First-principles data

[MS-B86bl] hexagonal boron nitride: computed E_gap = 4.61 eV [expt.: band gap 6.4 eV (hexagonal, approximate)]
[HSE06] Ag2Cu2TiTe4 (I-42m), +1.5% biaxial strain in the (001) plane (remark: without LO-TO splitting): ω_max(Γ) = 274 cm-1
[mBEEF] CdMn2SnO6 (R3), on the lattice of ZnMn2SnO6: net spin moment = 0.80 μ_B/atom
[r2SCAN+D3(BJ)] Cs2GeF2Cl4 (I4/mmm, tetragonal), P = 1 GPa (remark: without LO-TO splitting): ω_max(Γ) = 580 cm-1
[PET-OMat-S (machine-learned potential)] ZrTaRu (I4mm): bulk modulus K = 181 GPa
[PBEsol] ScCo2Sn (Fm-3m), at 10 GPa (remark: without LO-TO splitting): ω_max(Γ) = 291 cm-1
[HSE12s] Nb5Mo3 (P4/mmm), at 6 GPa: V/N = 16.3 Å³ per atom
[HSE06] Sn3Zn2LiTi6 (C2/m, monoclinic): ΔH_f = -0.27 eV per atom
[PBEsol] ordered AlP0.75As0.25 (I-42m, tetragonal): speed of sound (shear waves, polycrystal) = 4.026 km s⁻¹, θ_D^el = 483.4 K
[r2SCAN] Al3GaBP5 (R3m, rhombohedral), (0001) in-plane biaxial strain of +1%: minimum optical phonon frequency ω_min at the Γ point (imaginary modes negative) = 70.94 cm-1
[MACE-MPA-0+D3(BJ) (machine-learned potential)] Li2TeI3Br3 (Cm): bulk modulus K = 13 GPa
[optB86b-vdW] CaAuSb (P63mc), +2.4% uniaxial strain along [1-100], other dimensions held: DOS within ~0.2 eV of E_F = 0.067 states/eV per atom
[r2SCAN] Au3Cd2Si (R-3m, rhombohedral) (remark: without LO-TO splitting): ω_max(Γ) = 313 cm-1
[PBEsol] CuCo4Sc5 (P4/mmm, tetragonal): DOS within ~0.2 eV of E_F = 0.522 states/eV per atom, G_Hill = 54.65 GPa, Hill-averaged Young's modulus = 142.7 GPa, c11 = 201.7 GPa, c12 = 86.88 GPa, c13 = 82.59 GPa
[r2SCAN+D3(BJ)] SnS2 (Fd-3m): ΔE vs. 1T structure = 1.96 meV per atom
[PET-OMat-S (machine-learned potential)] ZnSm2Y (P4mm), on the lattice of MgSm2Y (remark: without LO-TO splitting): ω_max(Γ) = 116 cm-1
[r2SCAN-L] ZnLi2GeS4 (I-42m, tetragonal) (remark: doubtful: it includes the strain energy of another functional's geometry): ΔH_f = -1.00 eV per atom
[HSE06] CdBe3Se3Te (R3m): computed smallest valence-to-conduction band gap at the same k-point = 2.535 eV
[r2SCAN+D3(BJ)] ordered Cd0.5Hg0.5S0.25Se0.75 (P3m1, trigonal): V/N = 27.9 Å³ per atom
[r2SCAN] ScNi2 (Fd-3m): electron-phonon interaction constant lambda = 0.263, mean free path of electrons at 300 K = 5.754 nm
[OFR2] SnCuLa (F-43m, cubic): V/N = 24.6 Å³ per atom
[r2SCAN] barium calcium tungsten oxide (Ba2CaWO6) (I4/m, tetragonal): lattice parameter a = 5.937 Å, unit cell dimension c = 8.464 Å, crystallographic density D_x = 6.619 g/cm3, mean NN distance = 2.145 Å, mean separation ⟨d⟩ between barium and its 12 closest neighbors = 2.986 Å [expt.: a = 5.93, c = 8.397 Å (diffraction)]
[PBEsol] Ni2LaAlAs2 (P-3m1, trigonal): ΔH_f = -0.79 eV per atom
[r2SCAN] alpha-tungsten diphosphide, (100) in-plane biaxial strain of +1.5%: lattice parameter a = 8.464 Å, cell parameter along the b axis = 3.238 Å, unit cell dimension c = 7.587 Å, crystallographic density D_x = 9.058 g/cm3, mean NN distance = 2.396 Å, min. P–1NN distance = 2.193 Å [expt.: WP2 (alpha, monoclinic OsGe2-type, C2/m): a = 8.49, b = 3.162, c = 7.456 Å (single crystal, single-crystal X-ray diffraction, on the paper's own axes); unstrained WP2 (α, C2/m): density 9.3 g/cm³]
[GW (G0W0 from PBEsol)] AuYS2 (C2/m, monoclinic), lattice fixed to that of YAuSe2: computed E_gap = 2.92 eV
[PBEsol] CdMn2TiO6 (R3): electron effective mass m* = 4.18 mₑ
[HSE03] Ni4ReSc (F-43m, cubic): net spin moment = 0.71 μ_B/atom
[HSE06+BSE] KAsS2 (P-3m1, trigonal): median optical transition energy = 3.308 eV
[PET-OMAD-S (machine-learned potential)] Al6AsP2Sb3 (C2/m, monoclinic): bulk modulus K = 75 GPa
[r2SCAN] PbBi2SnO6 (R3): computed smallest valence-to-conduction band gap at the same k-point = 2.750 eV
[HSE06] WZr2N (P6_3/mmc, hexagonal): computed E_gap = 0.00 eV
[HSE06+D3(BJ)] Sn3TeSe5 (R3, rhombohedral): computed smallest valence-to-conduction band gap at the same k-point = 1.160 eV